First-principles data

Compound	Space group	Theory	Formation energy per atom [eV/atom]	measured
cubic YZr₃N₄	Pm-3m, no. 221	DFT-r2SCAN	-1.91	-
LiThAu	P4/nmm	DFT-r2SCAN	-0.51	-
Mo2MnB2	P4/mbm	DFT-r2SCAN	-0.50	-
hexagonal CaCu₃Ge₂	P6/mmm, no. 191	DFT-r2SCAN	-0.17	-
tetragonal CsLiBrCl	P4/nmm, no. 129	r²SCAN+rVV10	-2.07	-
triclinic La₄In₄O₁₁	P1, no. 1	DFT-r2SCAN	-2.69	-
Tl2MoF5	C2/c	r²SCAN+U	-2.40	-
monoclinic ScOF	-	DFT-r2SCAN	-4.08	-
orthorhombic MoCoB	Pnma, no. 62	DFT-r2SCAN	-0.38	-
orthorhombic AuInTe₂	Ibam, no. 72	r²SCAN+rVV10	-0.27	-
K2SnP2S6	P-3	r²SCAN+rVV10	-0.77	-
tetragonal Cu₂MgBr₄	I-42m, no. 121	DFT-HSE06	-0.97	-
layered alpha-LiAlO₂	-	DFT-r2SCAN	-2.97	LiAlO2 (P41212): formation enthalpy = -1190 kJ/mol (298 K, Kubaschewski's thermochemical tables)
orthorhombic Ca₂ZnAsN	Imma, no. 74	DFT-HSE06	-0.85	-
Ba3Al3P5	R-3c	r²SCAN+rVV10	-1.12	-
tetragonal CaRuRhSi₂	I-4m2, no. 119	DFT-r2SCAN	-0.93	-
hexagonal Ta₃SiN₂	P6₃/mmc, no. 194	DFT-r2SCAN	-0.70	-
Zr6Cu7Zn16	Fm-3m	DFT-r2SCAN	-0.28	-
tetragonal In₂GeTe	I-42d, no. 122	r²SCAN+rVV10	-0.21	-
Hf6N	P-31m	DFT-r2SCAN	-0.60	-
anti-Ruddlesden-Popper Sr4Sb2O	I4/mmm	r²SCAN+rVV10	-1.84	-
orthorhombic SrGe₂O₅	Cmce, no. 64	DFT-r2SCAN	-2.24	-
Li2BeGeSe4	I-4	DFT-r2SCAN	-0.93	-
orthorhombic Li₂Ag₅Ga	Pbam, no. 55	DFT-r2SCAN	-0.14	-
orthorhombic YMoO₃	Pnma, no. 62	HSE06+D3	-2.73	-
ZrTe	P-6m2	r²SCAN+rVV10	-1.07	-
orthorhombic HfIrZn	Pnma, no. 62	DFT-r2SCAN	-0.72	-
Cr3Si-type Ti₃Pt	-	DFT-r2SCAN	-0.69	-
orthorhombic CuMnHfS₄	Imma, no. 74	DFT-r2SCAN	-1.18	-
monoclinic Ag₂HgSnTe₂S₂	C2, no. 5	DFT-r2SCAN	-0.23	-
cubic CaY₂O₄	Fd-3m, no. 227	PBE0	-3.49	-
orthorhombic HAsO₂	Pna2₁, no. 33	r²SCAN+rVV10	-1.20	-